Computed values

- Sn₅SSe₃Te in R3m, #160, ε_[0001] = +0.75%, uniaxial: DFT (PBEsol) volume 26.7 Å³/atom
- Sc₂C (discandium carbide) in P3̄m1, #164: optPBE-vdW volume 18.1 Å³/atom
- strontium mercury fluoride Sr₂HgF₆ in Immm, #71: r²SCAN+D3(BJ)-ATM volume 15.4 Å³/atom
- LaPdSn in P-6m2: r2SCAN meta-GGA volume 25.3 Å³/atom
- V-Sn compound VSn in P6/mmm, #191: DFT (PBEsol) volume 19.3 Å³/atom
- IBr (iodine bromide) in P2₁/c, #14, under 4 GPa: r²SCAN+D3(BJ) volume 30.7 Å³/atom
- Ba-Mn-Bi compound BaMn₂Bi₂ in I4/mmm, #139: r2SCAN meta-GGA volume 30.0 Å³/atom
- Zr₂N₂Se in P6₃/mmc, #194: AM05 volume 15.0 Å³/atom
- Mg-Ir-Cu compound Mg₄IrCu in I422, #97, under 7.5 GPa: DFT (PBEsol) volume 16.4 Å³/atom
- potassium rhodium fluoride KRhF₆ in R3̄, #148: r²SCAN+D3(BJ)-ATM volume 15.7 Å³/atom
- magnesium mercury oxide Mg₂HgO₃ in C2/m, #12: SevenNet-l3i5+D3(BJ) (machine-learned potential) volume 11.9 Å³/atom
- AuSn2 in Pnnm: BEEF-vdW (remark: doubtful: it relaxed to a cell whose proportions differ from the given one's by over 8%) volume 27.2 Å³/atom [observed: AuSn2 (Pbca): volume = 23.72 Å³/atom (diffraction)]
- Zn-Pt-In compound ZnPt₂In in Pmm2, #25, (010) in-plane biaxial strain of -0.5%: DFT (PBEsol) volume 15.7 Å³/atom
- Au (gold): r²SCAN+SOC volume 17.4 Å³/atom [observed: volume = 16.96 Å³/atom (diffraction)]
- CoBiS in Pmn21, +0.75% biaxial strain in the (010) plane: r2SCAN meta-GGA volume 18.4 Å³/atom
- In₂GaP₂As in C2, #5: r²SCANh volume 24.5 Å³/atom
- KNaAg₂C₄N₄ in P2/m, #10: PET-OMAD-S (machine-learned potential) volume 20.2 Å³/atom
- TiSiC₂ in R3m, #160, ε_[0001] = -0.5%, uniaxial: WC volume 11.6 Å³/atom
- Ti4NbVSi4 in P4/m: SCAN volume 14.9 Å³/atom
- Nb-Rh-Pt compound NbRh₂Pt in P4/mmm, #123: TM volume 14.7 Å³/atom
- ordered Ga₀.₆₂₅In₀.₃₇₅N in P3m1, #156: MACE-MPA-0 (machine-learned potential) volume 13.3 Å³/atom
- Cu₂In₂STe₂Se in P1, #1: DFT-LDA volume 25.0 Å³/atom
- Mo-Rh-Al compound MoRh₂Al in I4/mmm, #139: DFT (PBEsol) volume 14.0 Å³/atom
- RbHg₄P₂Bi in R3̄m, #166: HSE06 hybrid DFT volume 29.0 Å³/atom